Within PBE, Nb2RuIrO8 (Cmmm) (-1.5% uniaxial strain along [010]) is found to have a volume per atom of 11.4 Å³/atom.
AuSn8Sb (C222) was studied in r2SCAN+rVV10 (remark: doubtful: it includes the strain energy of another functional's geometry), where its ΔH_f equals 0.09 eV/atom.
CsRbMnCl4 (I4mm) (AFM, alternating (101) planes) was studied in PBE, where its calculated VBM–CBM gap equals 1.94 eV.
barium manganese arsenide (I4/mmm) (20 GPa) was studied in PBE, where its calculated VBM–CBM gap equals 0.00 eV.
Within PBE+U, Fe2Cr3CoO8 (Cm) is found to have a largest local magnetic moment (spin contribution) of 4.240 μ_B.
GeSi3O8 (P-4) (+1.5% (001) biaxial strain, out-of-plane dimension fixed) was studied in HSE06@PBE, where its calculated min. direct gap equals 7.116 eV.
GeMgSeTe (P-6m2) was studied in LDA, where its volume per atom equals 32.7 Å³/atom.
wurtzite SiGe (P6_3mc) was studied in PBEsol (remark: doubtful), where its electron effective mass equals 0.27 m₀.
Mo2SSe3 (P-6m2) ((0001) biaxial strain, ε = +0.75%) was studied in MS2, where its electron effective mass equals 0.71 m₀.
Within r2SCAN, Sr2FeB6O12 (P-1) is found to have a largest local magnetic moment (spin contribution) of 3.670 μ_B.
Within MACE-MPA-0+D3(BJ) (machine-learned potential), orthorhombic-II hafnium oxide ((010) biaxial strain, ε = -2%) is found to have a volume per atom of 9.7 Å³/atom. Experimentally, unstrained HfO2 (P21/c) has a volume of 11.53 Å³/atom (diffraction).
MnP-type platinum silicide (uniaxial strain ∥ [100]: +2%) was studied in PBE, where its density of states N(E) averaged over approximately E_F ± 0.2 eV equals 0.256 states/eV per atom, its energy relative to the unstrained structure equals 3.209 meV atom⁻¹ and its uniaxial tensile stress (negative in compression) equals 3.364 GPa.
A sheet of VZrSe4 was studied in LDA, where its density of states N(E) averaged over approximately E_F ± 0.2 eV equals 0.607 states/eV per atom, its spin polarization ratio near the Fermi energy equals 66.38 % and its largest local magnetic moment (spin contribution) equals 0.964 μ_B.
Within PET-MAD-S 1.6 (machine-learned potential), PtNiGeSi (Pm) (+2.4% (001) biaxial strain, out-of-plane dimension fixed) is found to have an energy relative to the unstrained structure of 17.08 meV atom⁻¹ and a mean in-plane stress (negative in compression) of 7.609 GPa.
CdSiNSb (P3m1) (uniaxial strain ∥ [1-100]: -0.75%) was studied in MACE-MPA-0 (machine-learned potential), where its minimum optical phonon frequency ω_min at the Γ point (imaginary modes negative) equals 66.15 cm^-1.
AuAlO2 (I4mm) (8 GPa) was studied in PBE+D3(BJ), where its density of states N(E) averaged over approximately E_F ± 0.2 eV equals 0.414 states/eV per atom and its mean carrier speed at the Fermi energy equals 3.109 10⁵ m/s.
Within PBEsol, La2AuAgAl6 (P4mm) (-2% uniaxial strain along [010]) is found to have a volume per atom of 20.4 Å³/atom.
Mg4ReN4 (P-43m) was studied in MACE-MPA-0 (machine-learned potential), where its VRH shear modulus G equals 33.50 GPa, its E_Hill equals 89.10 GPa, its elastic stiffness c11 equals 191.7 GPa, its elastic stiffness c12 equals 35.12 GPa and its elastic stiffness c44 equals 17.39 GPa.
hexagonal GST-147 (P-3m1) ((0001) biaxial strain, ε = -1%) was studied in rVV10, where its ε_zz (z normal to the (0001) plane) equals 1.087 %.
Within rev-vdW-DF2, AlB3N3P (Imm2) (6 GPa) is found to have a directionally averaged hole effective mass (harmonic mean) of 0.561 m₀.
Within PBEsol, silver sulfide (Cmcm) ((001) biaxial strain, ε = -1.6%) is found to have a longest S bond length in the first coordination shell of 2.589 Å.
NaLiMn2O4 (P2) was studied in PBE, where its directionally averaged hole effective mass (harmonic mean) equals 0.924 m₀ and its largest local magnetic moment (spin contribution) equals 3.727 μ_B.
Within rigid-ion Morse (force field), strontium titanate (P4mm) (remark: doubtful) is found to have a volume per atom of 12.1 Å³/atom. Experimentally, SrTiO3 (Pm-3m) has a volume of 11.91 Å³/atom (diffraction).
Within PBE, MnZn3 (P4/mmm) ((001) biaxial strain, ε = +0.8%) is found to have a net spin moment of 0.00 μB/atom.
Hf3Zr2O10 (I4/mmm) (+3% (001) biaxial strain, out-of-plane dimension fixed) was studied in PBEsol, where its calculated min. direct gap equals 3.103 eV.
Within PBEsol, RuCuAl2 (Cmmm) is found to have a density of states N(E) averaged over approximately E_F ± 0.4 eV of 0.311 states/eV per atom.
Ga4Al3PAs6 (R3m) (6 GPa) was studied in PBE+D4, where its volume per atom equals 21.0 Å³/atom.
YAgGe (P-62m) (-3% uniaxial strain along [11-20]) was studied in r2SCAN, where its volume per atom equals 20.3 Å³/atom.
Y2ScInN4 (Pmmm) (shear strain of +4.5% between the [100] and [010] directions) was studied in r2SCANh, where its calculated VBM–CBM gap equals 1.59 eV.
YScAl2N4 (P2/m) was studied in PET-OMat-S (machine-learned potential), where its incompressibility equals 201 GPa.
W4S3Se5 (P3m1) ((0001) biaxial strain, ε = -2%) was studied in HSE06@PBE, where its calculated min. direct gap equals 1.749 eV.
BaSrZr2O6 (P4/mmm) was studied in LDA (remark: doubtful: it includes the strain energy of another functional's geometry), where its ΔH_f equals -3.85 eV/atom.